{"formula": "W2O3Se5", "sg": "Cc", "xc": "r²SCAN+rVV10", "volume [Å³ per atom]": 24}
{"formula": "RbRh2As2", "sg": "I4/mmm", "xc": "PBE", "net magnetic moment [μB per atom]": 0.0}
{"formula": "(010) Ca₃La₈N₉H₂ surface", "sg": "C2/m", "xc": "r²SCAN+rVV10", "work function [eV]": 2.2}
{"formula": "intermetallic LuTa₇Rh₂", "sg": "P4/mmm", "xc": "r2SCAN", "net magnetic moment [μB per atom]": 0.0}
{"formula": "TiNI", "sg": "R3̄m", "xc": "r²SCAN+D4", "volume [Å³ per atom]": 19, "experiment": "TiNI (Pmmn): volume = 20.68 Å³/atom (diffraction)"}
{"formula": "intermetallic WIr₂", "sg": "C2/c", "xc": "r2SCAN", "net magnetic moment [μB per atom]": 0.0}
{"formula": "AlSb on Ga2AsSb at +0% strain, cation first", "xc": "VASP (LAK)", "remark": "positive if it keeps its carrier in the second material", "valence band offset [eV]": -0.0316, "conduction band offset [eV]": 0.579}
{"formula": "intermetallic Ba₂Ni₃", "sg": "P3̄m1", "xc": "PBEsol", "net magnetic moment [μB per atom]": 0.0}
{"formula": "potassium lead lanthanum fluoride KPb₄LaF₁₂", "sg": "Cmmm", "xc": "r2SCAN", "net magnetic moment [μB per atom]": 0.0}
{"formula": "indium oxide In₂O₃", "sg": "P3̄m1", "xc": "r²SCAN+rVV10", "formation energy [eV per atom]": -1.8, "experiment": "In2O3 (Ia-3): formation enthalpy = -930.9 kJ/mol (298 K)"}
{"formula": "sodium bismuth fluoride NaBiF₄", "sg": "P4/mmm", "xc": "r2SCAN", "electronic permittivity by r2SCAN": 2.67}
{"formula": "RbLiTl2O4", "sg": "R3m", "xc": "r2SCAN", "net magnetic moment [μB per atom]": 0.0}
{"formula": "cubic GdNiSb", "xc": "r2SCAN", "largest atomic moment [μB]": 7.04, "magnetisation [T]": 0.00, "lead of parallel spins over the best other order [meV per magnetic atom]": -4}
{"formula": "(311) rock-salt ScC surface", "sg": "Fm3̄m", "xc": "r²SCAN+rVV10", "surface energy [J/m²]": 1.0}
{"formula": "Ru(0001) surface at a temperature of 100 °C", "xc": "VASP (RPBE)", "d-band centre [eV]": -1.31, "lowest exchange energy with the second layer [eV]": 0.00, "C-O stretch of atop CO [cm⁻¹]": 2000, "desorption temperature [K]": 471, "CO coverage [ML]": 0.68}
{"formula": "intermetallic Cs₂KPd₂", "sg": "R3̄", "xc": "r2SCAN", "volume [Å³ per atom]": 40}